Simulation summary

GGA-PBE predicts that BaSrIrO4 [I4mm] (-4.5% uniaxial strain along [100]) has a calculated E_g of 0.00 eV. DFT-LDA gives Ti4PtZn [C2/m, No. 12] a calculated E_g of 0.00 eV. HSE predicts that germanium disulphide [Pa-3, No. 205] has a calculated E_g of 0.00 eV. Experiment gives GeS2 (phase not stated) a band gap of 3.4 eV. HSE06@PBE predicts that Sn5GeSi4 [Imm2] (-2% biaxial strain in the (001) plane) has a calculated E_g of 0.71 eV. PW91 predicts that Nb2WCN2 [P3m1] has a calculated E_g of 0.00 eV. r2SCAN+rVV10 predicts that Mg2SSe [P-4m2, No. 115] ((001) plane strained biaxially by -1%) has a calculated E_g of 3.43 eV. DFT-LDA predicts that Ta3MoO6 [R3, No. 146] has a calculated E_g of 0.00 eV. GGA-PBEsol predicts that Al2O3 [C2/m] (on the lattice of Ga2O3) has a calculated E_g of 3.60 eV. In experiments on unstrained Al2O3 (θ, C2/m), the band gap is 7.4 eV. HSEsol gives dicopper oxide [Pn-3m, No. 224] a calculated E_g of 2.10 eV. Experiment gives Cu2O (Pn-3m) a band gap of 2.17 eV (cuprite, single crystal, 1.2 K, optical absorption). GGA-PBEsol predicts that CoPd [Fd-3m, No. 227] has a calculated E_g of 0.00 eV. In the lab, Pd0.5Co0.5 (alloy) shows a band gap of 0 eV (metallic, no gap). r²SCAN predicts that SnGe7 [Pmm2, No. 25] ((001) plane strained biaxially by -0.8%) has a calculated E_g of 0.00 eV. When SnGe7 (alloy, Fd-3m) is measured, the band gap is 0.49 eV (film, 4 K, photoluminescence peak). PBE+D3(BJ) gives Cs2HgTe [Fm-3m, No. 225] a calculated E_g of 1.80 eV. GW (G₀W₀@PBE) gives scandium(III) fluoride [Pm-3m, No. 221] a calculated E_g of 10.76 eV. GGA-PBEsol gives cobalt monosilicide [Pmmn, No. 59] a calculated E_g of 0.00 eV. GGA-PBEsol predicts that Sr2CuSbO6 [Fm-3m, No. 225] has a calculated E_g of 0.00 eV. DFT-LDA gives rubidium aluminate [Fd-3m, No. 227] ((110) plane strained biaxially by +1.5%) a calculated E_g of 2.98 eV. GGA-PBEsol gives CdZnO2 [P3m1] (+0.75% biaxial strain in the (10-10) plane) a calculated E_g of 0.00 eV. PBE+D3(BJ) predicts that PbCdSSe [P-6m2, No. 187] (pressurized to 6 GPa) has a calculated E_g of 0.00 eV. HSE06@PBE predicts that SiGeC14 [Imm2, No. 44] has a calculated E_g of 2.53 eV. GGA-PBEsol predicts that MgCuAl2 [Cmcm, No. 63] ([100]–[010] shear strain: +2.25%) has a calculated E_g of 0.00 eV. PBE0@PBE gives KLaZr2O6 [P4/mmm] (at 5 GPa) a calculated E_g of 5.66 eV. r²SCAN gives A-type lanthanum(III) oxide (ε_[11-20] = +3%, uniaxial) a calculated E_g of 4.18 eV. As measured, unstrained La2O3 (P-3m1) has a band gap of 5.4 eV (single crystal, optical absorption edge). GGA-PBEsol gives W3CrO12 [Pmm2, No. 25] a calculated E_g of 0.00 eV. vdW-DF-cx predicts that In4S3Te3 [Cm] (remark: doubtful: the gap is so narrow that the bands may be crossed or inverted) has a calculated E_g of 0.06 eV. HSE predicts that MgVAsO6 [Cm, No. 8] (pressurized to 4.5 GPa) has a calculated E_g of 3.59 eV. HSE06@PBE predicts that Cs2Ge2Br3I3 [Pmmm, No. 47] (pressurized to 1 GPa) has a calculated E_g of 0.92 eV. AM05 predicts that a 2D sheet of Hf2Pt2Se3S5 (isotropic in-plane strain of +3%) has a calculated E_g of 1.23 eV. B3PW91 predicts that rock-salt CaS [Fm-3m] has a calculated E_g of 4.29 eV. In experiments on CaS (Fm-3m), the band gap is 4.41 eV. r²SCAN predicts that Sb4O4SeTe [C2/m] has a calculated E_g of 0.32 eV. HSE06@PBE predicts that BaSrHf2O6 [Fm-3m, No. 225] ((001) plane strained biaxially by +3%) has a calculated E_g of 5.20 eV. rSCAN gives ε-Ag3Sn [Pmmn, No. 59] ((010) plane strained biaxially by +2.4%) a calculated E_g of 0.00 eV. Measurements on unstrained Ag3Sn (Pmmn) find a band gap of 0 eV (a metal, no gap). DFT-LDA predicts that InGaSe2 [R3m, No. 160] (ε_[1-100] = +4.5%, uniaxial) (remark: doubtful: the gap is so narrow that the bands may be crossed or inverted) has a calculated E_g of 0.11 eV.